First-principles data

Cd1 Mg4 S3 Te2 [No. 44] by optB88-vdW → average volume per atom 27.9 A^3/atom
Hf2 Os1 P2 Pd1 [No. 115] by TPSS → average volume per atom 17.9 A^3/atom
Ga1 O4 Ta1 [No. 71] by HSE → calculated E_gap 3.82 eV [lab value: Ga1 O4 Ta1 (P2/c): band gap = 4.61 eV (powder, diffuse reflectance)]
CdI2-type NiO2 by HSE06+D3 → average volume per atom 10.1 A^3/atom
Si1 V5 [No. 65], (001) in-plane biaxial strain of -2% by r²SCAN → average volume per atom 12.9 A^3/atom
Sc2GeAt2 [R-3m], -2% biaxial strain in the (0001) plane by rev-vdW-DF2 → average volume per atom 28.6 A^3/atom
Cu7 Rh1 [No. 225], (001) in-plane biaxial strain of -2% by HSE → D(E) averaged from about 0.2 eV below to about 0.2 eV above EF 0.303 states/eV per atom, energy relative to the unstrained structure 3.721 meV atom⁻¹, mean in-plane stress σ∥ (positive = tensile) -2.911 GPa
Ag4 Au2 Pt1 [No. 65] by DFT-LDA (remark: doubtful: it includes the strain energy of another functional's geometry) → formation enthalpy 0.05 eV atom⁻¹
Al1 Lu3 O6 [No. 36], (100) in-plane biaxial strain of +3.6% by r²SCAN (remark: doubtful) → hole conductivity effective mass (directional harmonic mean) 1.558 m₀
Heusler Ni2CuSn, +3% [110] uniaxial strain by rev-vdW-DF2 → D(E) averaged from about 0.2 eV below to about 0.2 eV above EF 0.557 states/eV per atom, ⟨vF⟩ 5.930 10⁵ m/s
Ti1 V3 W8 [No. 115] by MN15-L (remark: doubtful) → D(E) averaged from about 0.4 eV below to about 0.4 eV above EF 0.829 states/eV per atom, spin polarization near EF 38.57 %, maximum local spin moment 1.615 μB
Au5 Ca1 Si2 [No. 71] by HSE → formation enthalpy -0.29 eV atom⁻¹
Ag3 Pt1 [No. 221] by r²SCAN → D(E) averaged from about 0.2 eV below to about 0.2 eV above EF 0.254 states/eV per atom, ⟨vF⟩ 9.449 10⁵ m/s, GH 38.73 GPa, VRH Young's modulus 106.1 GPa, relative energy vs. the I4/mmm polymorph -5.84 meV atom⁻¹, Poisson's ratio (Hill) 0.370
Cu2 Sc1 Si2 [No. 139], external pressure of 16 GPa by GGA-PBEsol → a-axis length 3.633 Å, c-axis length 9.813 Å, crystallographic density Dx 5.852 g/cm3, average distance from each atom to its closest neighbor 2.344 Å, mean distance between the scandium site and the 16 closest atoms 2.923 Å
Co1 Ni1 Pd2 Si4 [No. 6], (001) in-plane biaxial strain of -3% by LAK → D(E) averaged from about 0.4 eV below to about 0.4 eV above EF 0.261 states/eV per atom
RbTiSe2 [C2/c] by LAK → magnetization M 0.25 μB/atom
Al2 O4 Sr1 [No. 4] by r²SCAN → a-axis length 5.168 Å, unit-cell parameter b 8.814 Å, c-axis length 8.452 Å, crystallographic density Dx 3.554 g/cm3, average distance from each atom to its closest neighbor 1.861 Å, angle between the a and c axes of the conventional cell 93.47 deg [lab value: a = 8.444, b = 8.822, c = 5.16 Å (298 K, powder diffraction, on the paper's own axes)]
Cr2 Ir1 O8 Sb1 [No. 65], -1.5% [001] uniaxial strain by CHGNet 0.3.0 (machine-learned potential) → average volume per atom 11.0 A^3/atom
Cs2 F6 Si1 [No. 225] by PET-OMat-S (machine-learned potential) → average volume per atom 20.6 A^3/atom [lab value: volume = 19.52 Å³/atom (diffraction)]
Bi1 La1 Sb1 Y1 [No. 160], +2% [11-20] uniaxial strain by r²SCAN → average strain perpendicular to the loading direction -0.578 %
Fe1 P4 Ru1 [No. 10], (001) in-plane biaxial strain of +1% by rMS-RPBEl → energy relative to the unstrained structure 3.762 meV atom⁻¹, mean in-plane stress σ∥ (positive = tensile) 4.541 GPa
TaAg5Zn4 [P4/mmm] by r²SCAN → bulk modulus K 116 GPa
Ca1 Mn1 Na2 O8 P2 [No. 164] by GGA-PBEsol → conduction-band effective mass 1.06 m₀
Ca1 Fe1 Ge2 Rh1 [No. 119] by vdW-DF-cx → magnetization M 0.09 μB/atom